Calculated properties

| Crystal | Space group | System | measured | Method | Remark | Result |
|---|---|---|---|---|---|---|
| berndtite (SnS$_2$) | No. 164 | Li substitutional on Sn (LiSn), 1-in-9 replacement | undoped SnS2 (P-3m1): band gap 2.17 eV | TPSSh | doubtful: the moment doesn't fit the electron count, so bands are partly filled on this k-mesh | calculated widest band gap in the vicinity of the Fermi level 1.260 eV; calculated gap between the highest occupied and lowest unoccupied levels 0.000 eV; total spin moment per cell 0.750 Bohr magnetons; maximum site-projected spin moment 0.041 Bohr magnetons |
| Cd$_3$Hg$_4$ZnTe$_8$ | No. 6 | neutral Cd vacancy defect (VCd) (site 2 of 3), 32-atom supercell, referenced to the pure elements | - | HSE06 | doubtful: it includes the strain energy of another functional's geometry | ΔE$_f$ 3.13 eV |
| Pd2Au8Al | C2/m | (100) surface, 13.8 Å film | - | r²SCAN | - | vacuum work function 4.86 eV |
| Tl$_2$WCl$_4$Br$_2$ | No. 12 | neutral Br vacancy defect (VBr), 36-atom simulation cell | - | r²SCAN | - | average outward displacement of the defect's nearest neighbors 0.265 angstrom; max. displacement of host atoms 0.266 angstrom |
| In$_2$GaAl$_3$N$_6$ | No. 6 | - | - | B3PW91 | - | calculated widest band gap in the vicinity of the Fermi level 2.926 eV; calculated gap between the highest occupied and lowest unoccupied levels 2.926 eV |
| Fe$_2$AlB$_2$ MAB phase | - | - | volume 9.28 Å³/atom (diffraction) | r²SCAN | - | V/N 9.1 Å^3/atom |
| W$_5$Ir$_4$Ni | No. 123 | (101) slab, 10.8 Å thick | - | LDA | - | near-Fermi-level density of states (DOS, window half-width ≈ 0.2 eV) 0.785 states/eV per atom |
| MgZn$_3$Se$_3$Te | No. 156 | I substitutional on Te (ITe), 1-in-4 replacement | - | PET-OMat-S (machine-learned potential) | - | substitution energy E$_{sub}$ 0.56 eV |